According to DFT-PBEsol, a two-dimensional crystal of Ge₂PBr (biaxial strain ε_∥ = +1%) (remark: without LO-TO splitting) has an ω_max(Γ) of 372 cm^-1.

According to DFT-r2SCAN, B1 aluminum nitride (biaxially strained by -4.5% in the (110) plane) (remark: without LO-TO splitting) has an ω_max(Γ) of 652 cm^-1. As measured, AlN (F-43m) has a highest zone-centre phonon of 646 cm⁻¹ (film, infrared spectroscopic ellipsometry).